Simulation summary

Experiment gives NiFe (alloy, Fm-3m) a saturation moment per atom of 1.64 μB (magnetic induction). When tetrataenite (NiFe) is calculated with hybrid DFT (HSE06), the magnetic moment per atom is 1.9 μB/atom.
When MnCu2Ag2ZnAl2 (P4mm) (1 + 1 superlattice) is calculated with DFT (r2SCAN), the magnetic moment per atom is 0.5 μB/atom.
We ran DFT (r2SCAN) on intermetallic Fe3CoPt2 (P2/m) and found that its magnetic moment per atom is 1.9 μB/atom.
We ran r2SCAN+SOC on MnAsTe2 (R-3m) (superlattice, 1/1 stacking) and found that its magnetic moment per atom is 1.1 μB/atom.
We ran DFT (LDA) on the sodium titanium aluminum telluride Na2TiAlTe4 (P-3m1) (superlattice, 1/1 stacking) and found that its magnetic moment per atom is 0.1 μB/atom.
When CoAg2NiAl4 (Pmmm) is calculated with rVV10, the magnetic moment per atom is 0.1 μB/atom.
When A15 V3Ga (Pm-3n) is calculated with DFT (LDA), the magnetic moment per atom is 0.0 μB/atom.
We ran DFT (r2SCAN) on Hf4V (C2/m) and found that its magnetic moment per atom is 0.4 μB/atom.
We ran optB86b-vdW on the iron nickel germanide FeNiGe2 (P6/mmm) (superlattice, 2/2 stacking) and found that its magnetic moment per atom is 0.3 μB/atom.
When BaSrFeRuO6 (F-43m) (1 + 1 superlattice) is calculated with hybrid DFT (HSE06) (remark: not the ground state; doubtful: two programs disagree under PBEsol), the magnetic moment per atom is 0.8 μB/atom.
When Rb2MnCl4 (I4/mmm) is calculated with DD-r2SCANH (remark: not the ground state), the magnetic moment per atom is 0.7 μB/atom.
We ran LDA+U on MgMnMo2O8 (P2) (1 + 1 superlattice) and found that its magnetic moment per atom is 0.4 μB/atom.